Within PBEsol+SOC, Ir4Mn (C2/m) (pressurized to 8 GPa) is found to have a N(E) within ~0.4 eV of E_F of 0.935 states/eV per atom, a highest spin magnetic moment among all atomic sites of 2.041 μB and a highest atom-resolved orbital moment m_L in absolute value of 0.089 μB.
TiPdPb (F-43m) was studied in GGA-PBEsol, where its elastic modulus C44 equals 47.90 GPa, its Poisson's ratio ν_H in the Hill approximation equals 0.346, its polycrystalline longitudinal sound velocity equals 4.211 km/s, its transverse elastic wave velocity in the polycrystal equals 2.043 km/s and its Debye temperature Θ_D from the average sound velocity equals 251.2 K.
Within HSE12s, ZrCuAl (Imma) (fixed TiCuAl cell) is found to have a net magnetization of 0.37 μ_B/atom.
Within r²SCAN, B2 NiTi is found to have a volume per atom of 13.3 Å^3/atom. In the lab, NiTi (P21/m) shows a volume of 13.69 Å³/atom (diffraction).
C10H8ClP3 (P-1) was studied in mBEEF, where its calculated lowest direct bandgap equals 2.173 eV.
Within GGA-PBEsol, Al4N2AsSb (P-4m2) (remark: doubtful) is found to have a R(589 nm) of 22.98 % and a real refractive index (589 nm) of 1.445.
CsHg2AlTe4 (I222) was studied in r²SCAN, where its average electron effective mass equals 0.26 m_0.
Cs2PbF2I4 (I4/mmm) was studied in HSE (remark: doubtful), where its harmonic average of the effective mass of holes over crystal directions equals 0.847 m_0.
Within r²SCAN, CdZnSe2 (Pmc21) is found to have a formation energy of -0.79 eV/atom.
SiBiTe3 (P2_1/m) was studied in r2SCAN+rVV10, where its volume per atom equals 31.2 Å^3/atom.
Within r²SCAN, Ag2AlGaSe4 (I-4) is found to have an average electron effective mass of 0.13 m_0.
Within GGA-PBEsol, Pb4MgS3Se2 (I4mm) (shear strain of +1.5% between the [100] and [001] directions) is found to have a strain energy per atom of 0.197 meV per atom and a shear stress of 0.167 GPa.
Ag7Pb (Fm-3m) was studied in HSE, where its calculated band-gap energy equals 0.00 eV.
LuScO3 (R3m) (fixed GaScO3 cell) was studied in r²SCAN, where its harmonic average of the effective mass of holes over crystal directions equals 1.113 m_0.
BaMg2AsBi (Cm) (Cm order with 61% unlike pairs) was studied in GGA-PBEsol, where its total energy with respect to the Cm configuration with 50% unlike-atom pairs equals -7.774 meV per atom and its harmonic average of the effective mass of holes over crystal directions equals 0.180 m_0.
Au2InPd7Sn2 (Cm) was studied in r²SCAN, where its volume per atom equals 16.7 Å^3/atom.